hexagonal Sc₄GaC₂Pb (P6̄m2) / GGA-PBEsol / density of states within about 0.2 eV of the Fermi level 0.362 states/eV per atom / shear modulus (Hill average) 63.86 GPa / Young's modulus (Hill average) 156.4 GPa / elastic constant C11 198.7 GPa / elastic constant C12 61.33 GPa / elastic constant C13 37.32 GPa
trigonal Hf₃B₂N (P3̄m1), cell parameters taken from Hf₃C₂N / optPBE-vdW / density of states within about 0.2 eV of the Fermi level 0.240 states/eV per atom
monoclinic Au₆In₂Sb (C2/m) / HSE / density of states within about 0.2 eV of the Fermi level 0.298 states/eV per atom
hexagonal Ag₃Sn (P6₃/mmc) / GGA-PBEsol / density of states within about 0.2 eV of the Fermi level 0.270 states/eV per atom
WMn2AlB4 (Pmmm) / GGA-PBEsol / density of states within about 0.2 eV of the Fermi level 0.447 states/eV per atom / spin polarisation near the Fermi level 20.04 % / shear modulus (Hill average) 160.5 GPa / Young's modulus (Hill average) 394.6 GPa / largest spin moment on one atom 1.136 μB / Poisson's ratio (Hill average) 0.230
Lu3Ru2Zn4 (C2/m), on the lattice of La3Ru2Zn4 / LDA / density of states within about 0.2 eV of the Fermi level 0.533 states/eV per atom
orthorhombic HNiS₂ (Pmn2₁) / vdW-DF-cx / density of states within about 0.2 eV of the Fermi level 0.259 states/eV per atom
K2TaBr6 (Fm-3m), +2.4% uniaxial strain along [110], other dimensions held / GGA-PBEsol / density of states within about 0.2 eV of the Fermi level 0.889 states/eV per atom / energy relative to the unstrained cell 1.251 meV/atom / uniaxial stress, positive in tension 0.527 GPa
orthorhombic Eu₂BiSb₂ (Immm), at a pressure of 1 GPa / N12 / density of states within about 0.2 eV of the Fermi level 1.042 states/eV per atom / spin polarisation near the Fermi level 64.64 % / largest spin moment on one atom 6.608 μB
tetragonal Co₂Al₃ (I4/mmm), at a pressure of 4.5 GPa / LDA / density of states within about 0.2 eV of the Fermi level 0.650 states/eV per atom / spin polarisation near the Fermi level -11.54 % / largest spin moment on one atom 0.240 μB
ScAuIn5 (P4/mmm), -3% uniaxial strain along [001], other dimensions held / WC / density of states within about 0.2 eV of the Fermi level 0.440 states/eV per atom
tetragonal Sc₂ZnSb₄ (P4̄m2), (001)-plane biaxial strain: -0.8% / r²SCAN (remark: doubtful: the k-mesh, or the interpolation on it, may be too coarse) / density of states within about 0.2 eV of the Fermi level 0.289 states/eV per atom
PtZn2Sn (P63/mmc) / r²SCAN (remark: doubtful: the k-mesh, or the interpolation on it, may be too coarse) / density of states within about 0.2 eV of the Fermi level 0.211 states/eV per atom
rhombohedral LaBiO₂ (R3̄m) / vdW-DF-C09 / density of states within about 0.2 eV of the Fermi level 0.151 states/eV per atom / mean Fermi velocity 10.49 10⁵ m/s
monoclinic La₄Rh₂Cu₃Au (Cm), (001)-plane biaxial strain: +1% / vdW-DF-C09 / density of states within about 0.2 eV of the Fermi level 0.629 states/eV per atom
purple plague (AuAl₂) (Fm3̄m), ε = +2% along [110], all other strain components zero / HSE / density of states within about 0.2 eV of the Fermi level 0.260 states/eV per atom / mean Fermi velocity 12.70 10⁵ m/s
tetragonal Pd₅Hg (P4/mmm) / r²SCAN (remark: doubtful) / density of states within about 0.2 eV of the Fermi level 1.208 states/eV per atom
tetragonal Pb₃Ge₂Sn (I4̄m2) / GGA-PBEsol / density of states within about 0.2 eV of the Fermi level 0.261 states/eV per atom / shear modulus (Hill average) 12.25 GPa / Young's modulus (Hill average) 33.33 GPa / elastic constant C11 54.01 GPa / elastic constant C12 32.29 GPa / elastic constant C13 33.85 GPa
alpha-FeSi₂ / GGA-PBEsol / density of states within about 0.2 eV of the Fermi level 0.392 states/eV per atom / mean Fermi velocity 2.349 10⁵ m/s
GdNb2Al4 (I4/mmm) / LDA / density of states within about 0.2 eV of the Fermi level 0.684 states/eV per atom / spin polarisation near the Fermi level -12.27 % / largest spin moment on one atom 6.994 μB
Ti3Ni2Ga3 (P-62m), on the lattice of Ti3Ru2Ga3 / GGA-PBEsol / density of states within about 0.2 eV of the Fermi level 0.913 states/eV per atom
MoP2 (C2/m) / PBEsol+SOC / density of states within about 0.2 eV of the Fermi level 0.242 states/eV per atom
tetragonal MgPdGa (I4mm) / MS0 / density of states within about 0.2 eV of the Fermi level 0.277 states/eV per atom / mean Fermi velocity 8.734 10⁵ m/s
monoclinic Fe₃CoNi₂ (C2/m) / rVV10 / density of states within about 0.2 eV of the Fermi level 1.088 states/eV per atom / spin polarisation near the Fermi level -12.65 % / largest spin moment on one atom 2.443 μB
TaVSSe3 (P3m1) / TM / density of states within about 0.2 eV of the Fermi level 0.520 states/eV per atom / spin polarisation near the Fermi level 8.67 % / largest spin moment on one atom 0.947 μB
rhombohedral Pb₂TiBiSe₆ (R3̄), (0001)-plane biaxial strain: -3% / GGA-PBEsol / density of states within about 0.2 eV of the Fermi level 0.434 states/eV per atom / energy relative to the unstrained cell 5.904 meV/atom / mean in-plane stress, positive in tension -1.110 GPa
hexagonal V₄ZnAlC₂ (P6̄m2) / r2SCAN+D3(BJ) / density of states within about 0.2 eV of the Fermi level 0.598 states/eV per atom
BaIrIn2 (Cmcm), +1% biaxial strain in the (001) plane / GGA-PBEsol / density of states within about 0.2 eV of the Fermi level 0.503 states/eV per atom / energy relative to the unstrained cell 0.541 meV/atom / mean in-plane stress, positive in tension 0.462 GPa
Ru2CuAl3 (P4/mmm) / optB88-vdW / density of states within about 0.2 eV of the Fermi level 0.339 states/eV per atom
rhombohedral FeCoNi₃ (R3m), at a pressure of 16 GPa / r²SCAN / density of states within about 0.2 eV of the Fermi level 0.822 states/eV per atom / spin polarisation near the Fermi level -68.27 % / largest spin moment on one atom 2.724 μB
V3W3RhGa (R3) / LDA / density of states within about 0.2 eV of the Fermi level 1.320 states/eV per atom
hexagonal MnCo₃ (P6₃/mmc), +2% (0001) biaxial strain, out-of-plane dimension fixed / r2SCAN-L / density of states within about 0.2 eV of the Fermi level 1.279 states/eV per atom / spin polarisation near the Fermi level 57.65 % / largest spin moment on one atom 2.044 μB; vs lab value: unstrained Co0.75Mn0.25 (alloy, Fm-3m): ordered moment = 0.6 μB (for Co, average moment)